Crystal, Space group, System, Functional, Remark, Result, lab value
magnesium zinc oxide (Mg2ZnO3), "P-6m2, No. 187", "Au at the Mg position (Au_Mg) (site 3 of 3), 1-in-16 replacement", r²SCAN, -, length of lattice vector a 3.502 angstrom; cell parameter along the c axis 12.79 angstrom; average distance from the dopant site to its 5 nearest neighbors 2.284 angstrom; atomic volume change ΔΩ/Ω0 1.619 %, -
aluminum hafnium zirconium carbide (Al4HfZrC5), "R3m, No. 160", "N at the C position (N_C) (site 4 of 5), 1-in-15 replacement", SevenNet-l3i5 (machine-learned potential), -, substitutional energy -3.02 eV, -
tantalum niobium silicide (Ta2NbSi6), "C222, No. 21", "neutral Ta-on-Nb antisite defect (Ta_Nb), calculated in a cell of 36 atoms", GGA-PBEsol, -, density of states within about 0.4 eV of the Fermi energy 0.313 states/eV per atom, -
MgGeN2 (magnesium germanium nitride), "P3m1, No. 156", "(11-20)-oriented surface, d_slab = 8.0 Å", HSE06@PBE, -, computed band gap 2.06 eV, "MgGeN2 (Pna21): band gap = 4.28 eV (film, optical transmittance)"
tetrataenite (NiFe), -, "(101)-oriented surface, d_slab = 6.2 Å", GGA-PBEsol, -, net spin moment 1.72 μB per atom, -
ytterbium silicide (YbSi), -, "(001) film, thickness ≈ 8 Å, C substituted for the outermost Si", GGA-PBEsol, 4f levels left out, computed band gap 0.00 eV, -
chalcopyrite copper thiogallate, -, "neutral Cu monovacancy (V_Cu), calculated in a cell of 32 atoms", GGA-PBEsol, -, mean outward NN displacement Δr around the defect -0.091 angstrom; largest displacement of a host atom 0.093 angstrom, -
NiAs-type chromium monoantimonide, "P63/mmc, No. 194", "(10-10)-oriented surface, d_slab = 10.3 Å", r²SCAN+rVV10, doubtful: it includes the strain energy of another functional's geometry, surface energy σ 1.13 J/m^2, -
iron nickel boride (FeNi2B3), "C2/m, No. 12", -, PET-OMat-S (machine-learned potential), -, ΔHf -0.27 eV per atom, -
RuPt, P-6m2, -, GGA-PBEsol, -, density of states within about 0.2 eV of the Fermi energy 1.355 states/eV per atom; avg. Fermi velocity vF 3.654 10⁵ m/s, -
C16 Zr2Ni, "I4/mcm, No. 140", "(101)-oriented surface, d_slab = 8.0 Å", EAM (force field), -, surface energy σ 1.90 J/m^2, -
Pt-Cu-Al compound PtCu2Al2, -, "(001) film, film thickness ca. 13 Å, Miller indices {110} in the underlying tetragonal lattice, Co substitution at the outermost Cu positions", GGA-PBE, -, work function φ 4.17 eV, -